Computed values

When tetragonal Hf2CuIn (100) in I4/mmm, No. 139 (11.0 Å film) is calculated with DFT-r2SCAN, the electronic density of states near the Fermi level (within about 0.2 eV) is 0.850 states/eV per atom. When tetragonal PbB2Se4 (100) in I422, No. 97 (11.1 Å film) is calculated with r2SCAN+rVV10, the surface energy per unit area is 0.38 J/m². When a neutral Li antisite on the La site in double perovskite LiLa2RuO6 (40-atom cell) is calculated with DFT-r2SCAN (remark: not the ground state), the theoretical largest energy gap near the Fermi level is 0.568 eV and the theoretical highest occupied to lowest unoccupied eigenvalue gap is 0.000 eV. When a neutral Hg self-interstitial in monoclinic Tl2HgSe2 in P21/c, No. 14 (30-atom cell, from the pure elements) is calculated with r2SCAN+D4+SOC (remark: doubtful: it includes the strain energy of another functional's geometry), the defect formation energy is 0.86 eV. When In2GeSTe2 in P3m1 is calculated with DFT-r2SCAN, the electronic density of states near the Fermi level (within about 0.4 eV) is 0.285 states/eV per atom. When a Br atom occupying a Se lattice site in rhombohedral HgGa4As4Se in R3m, No. 160 (1 in 4) is calculated with DFT-r2SCAN (remark: doubtful), the ΔE_sub is 0.34 eV. When rhombohedral Pt2CuZn (11-20) in R-3m, No. 166 (4.1 Å film) is calculated with DFT-HSE06 (remark: doubtful: it includes the strain energy of another functional's geometry), the surface energy per unit area is 1.72 J/m². We ran r2SCAN+D3(BJ) on paraelectric SbSI in Pnma, No. 62 and found that its lattice parameter along the a axis is 8.657 angstrom, its b lattice parameter is 4.085 angstrom and its lattice parameter c is 10.25 angstrom. When SbSI (Pnma) is measured, a = 8.49, b = 4.16, c = 10.1 Å (diffraction, on the paper's own axes). We ran r2SCAN+SOC on a neutral Si antisite on the C site (site 2 of 4) in trigonal Ti3Ta4SiC4 in P3m1, No. 156 (48-atom cell, from the pure elements) (remark: doubtful: it includes the strain energy of another functional's geometry) and found that its defect formation energy is 4.19 eV. We ran r2SCAN+rVV10 on the (110) surface of Hf3Mn2Pd in P4/mmm (9.0 Å film) (remark: doubtful: the cells may differ in a second way, such as a distortion that only some of them made, so their differences needn't come from the stated change) and found that its highest spin moment of any atom is 3.482 μB. We ran DFT-r2SCAN on the (110) surface of TiV2Ru in F-43m (4.2 Å film) and found that its electronic density of states near the Fermi level (within about 0.2 eV) is 1.226 states/eV per atom. We ran DFT-HSE06 on Ge2Si3 in C2/c and found that its shortest distance between non-H atoms is 2.350 angstrom. We ran r2SCAN+D4 on the (11-20) surface of Li2Ba2SbBi in P-6m2 (4.9 Å film) (remark: doubtful: it includes the strain energy of another functional's geometry) and found that its surface energy per unit area is 0.60 J/m². We ran DFT-PBEsol on a two-dimensional crystal of orthorhombic PbSnTe2 in Amm2, No. 38 (1 layer) and found that its theoretical smallest direct gap is 0.856 eV. We ran MACE-MPA-0 (machine-learned potential) on Sr5Si4 in C2/m and found that its E_f is -0.40 eV per atom. We ran vdW-DF-cx on a neutral vacancy on the Ti sublattice in orthorhombic TiNbW4N6 in Pmm2, No. 25 (48-atom cell, from the pure elements) (remark: doubtful: it includes the strain energy of another functional's geometry) and found that its defect formation energy is 2.46 eV. We ran DFT-HSE06 on a neutral Al antisite on the Ga site (site 3 of 3) in trigonal GaAlPSb in P3m1, No. 156 (48-atom cell, from the pure elements) (remark: doubtful: it includes the strain energy of another functional's geometry) and found that its defect formation energy is -0.15 eV. We ran DFT-PBEsol on an In atom occupying a Ge lattice site in monoclinic La2NiGeO6 in C2/m, No. 12 (1 in 4) (remark: not the ground state) and found that its ΔE_sub is 1.85 eV. We ran DFT-HSE06 on Hf on a lattice site (site 1 of 2) in monoclinic Ti in C2/m, No. 12 (1 in 36) and found that its electronic density of states near the Fermi level (within about 0.4 eV) is 0.763 states/eV per atom. We ran DFT-r2SCAN on Si substituting for C (site 5 of 6) in HfTaNbC3 in P3m1 (1 in 24) and found that its electronic density of states near the Fermi level (within about 0.4 eV) is 0.322 states/eV per atom. When a Cl atom occupying a Br lattice site in rhombohedral CsBrF6 in R-3m, No. 166 (1 in 4) is calculated with DFT (LDA) (remark: doubtful: it includes the strain energy of another functional's geometry), the ΔE_sub is 2.09 eV. We ran DFT-HSE06 on tetragonal Li6S2Se (101) in I4/mmm, No. 139 (11.9 Å film) and found that its electron affinity χ is 1.36 eV. We ran rVV10 on a two-dimensional crystal of monoclinic VSnPtS6 in Cm, No. 8 (1 layer) and found that its net magnetization is 0.11 μB per atom. When a Ca atom occupying an In lattice site in NaCl-type InTe (1 in 16) is calculated with DFT-r2SCAN, the lattice parameter along the a axis is 6.249 angstrom, the avg. dopant–NN distance (6 neighbors) is 3.134 angstrom and the ΔV_atom/V_atom is 0.885 %. We ran DFT-HSE06 on an Au atom occupying a Rh lattice site (13-fold site) in tetragonal YSc2Rh3 in P4/mmm, No. 123 (1 in 12) and found that its ΔE_sub is 0.99 eV. We ran DFT (LDA) on tetragonal ordered In0.75Ga0.25P (100) in I-42m, No. 121 (5.8 Å film) and found that its IP is 5.29 eV. We ran DFT-r2SCAN on tetragonal Sc2RuZn2 (110) in I4/mmm, No. 139 (4.5 Å film) and found that its work function Φ is 4.09 eV. We ran DFT-PBEsol on orthorhombic Sr3As2 in Immm, No. 71 and found that its mean atomic volume is 38.9 Å^3/atom. When orthorhombic ordered Ba0.5Ca0.5O (010) in Pnma, No. 62 (5.5 Å film) is calculated with DFT-HSE06, the theoretical smallest direct gap is 2.454 eV. When orthorhombic Rh3Co7 (110) in Amm2, No. 38 (5.8 Å film) is calculated with DFT-r2SCAN, the theoretical energy band gap is 0.00 eV. When a neutral vacancy on the Ga sublattice (site 2 of 8) in monoclinic ordered GaAs0.875Sb0.125 in Pm, No. 6 (32-atom cell, from the pure elements) is calculated with DFT-HSE06 (remark: doubtful: it includes the strain energy of another functional's geometry), the defect formation energy is 3.61 eV. When a Zr atom occupying a Ti lattice site in orthorhombic LaTiO3 (1 in 8) is calculated with vdW-DF-C09 (remark: doubtful: the cells may be in different spin or electronic states, so their differences needn't come from the stated change), the electronic density of states near the Fermi level (within about 0.4 eV) is 0.485 states/eV per atom.